Computed values

PET-MAD-S 1.6+D3(BJ) (machine-learned potential) predicts that cubic Fr₂KLaI₆ (Fm3̄m) has a volume of 54 Å³/atom.
r²SCAN predicts that tetragonal Cu₄HgO₅ (I4/m) has a volume of 11 Å³/atom.
PBEsol gives orthorhombic PbZnO₂ (Pnma) (at a pressure of 8 GPa) a volume of 13 Å³/atom.
MACE-MPA-0 (machine-learned potential) predicts that W2MoPt (Pmmm) has a volume of 16 Å³/atom.
r²SCAN+rVV10 gives tistarite (titanium(III) oxide) a volume of 10 Å³/atom. Experiment gives Ti2O3 (R-3c) a volume of 10.44 Å³/atom (diffraction).
HSE12s gives orthorhombic Y₂Ni₂Sn (Immm) a volume of 20 Å³/atom.
optB86b-vdW predicts that tetragonal Rh₂PdZn₃ (P4/mmm) (at a pressure of 12 GPa) has a volume of 13 Å³/atom.
MACE-MPA-0 (machine-learned potential) predicts that hexagonal NbRuZn (P6₃/mmc) has a volume of 15 Å³/atom.
TM predicts that tetragonal IrRh₂ (I4/mmm) has a volume of 14 Å³/atom.
SevenNet-0 (machine-learned potential) predicts that hexagonal Hf₂NS (P6₃/mmc) has a volume of 15 Å³/atom.
OFR2 predicts that tetragonal AgTi₂As₃ (P4̄m2) has a volume of 17 Å³/atom.
LDA predicts that trigonal Ca₂YS₃ (P3̄m1) has a volume of 21 Å³/atom.
r²SCAN predicts that Pb2SSe (C2/m) (-1% biaxial strain in the (001) plane) has a volume of 28 Å³/atom.
PBEsol predicts that Bi2SO6 (C2/c) has a volume of 13 Å³/atom.
r²SCAN predicts that NbCoGe (P4/nmm) has a volume of 14 Å³/atom.
HSE12s gives tetragonal Zn₄RhNi (I4/mmm) a volume of 16 Å³/atom.
PET-OMAD-S (machine-learned potential) gives hexagonal AuZn₅ (P6̄2m) a volume of 14 Å³/atom.
HSE06 predicts that orthorhombic Hf₅Cr (Cmmm) has a volume of 21 Å³/atom.
r²SCAN+rVV10 gives tetragonal Sr₂MnO₂Cl₂ (I4/mmm) a volume of 18 Å³/atom.
r²SCAN predicts that orthorhombic Ta₂WCB₂ (Amm2) has a volume of 12 Å³/atom.
r²SCAN predicts that rhombohedral LaAlO3 (R-3c) (+2% uniaxial strain along [11-20]) has a volume of 11 Å³/atom. When unstrained LaAlO3 (R-3c) is measured, the volume is 10.85 Å³/atom (diffraction).
r²SCAN predicts that rhombohedral PdAu₂Zn₂ (R3̄m) (at a pressure of 4.5 GPa) has a volume of 15 Å³/atom.
PBEsol gives cubic Co₃InN (Pm3̄m) a volume of 11 Å³/atom.
GFN1-xTB (tight binding) predicts that hexagonal SnSi₃ (P6̄m2) (uniaxially strained by +1% along [0001]) has a volume of 24 Å³/atom.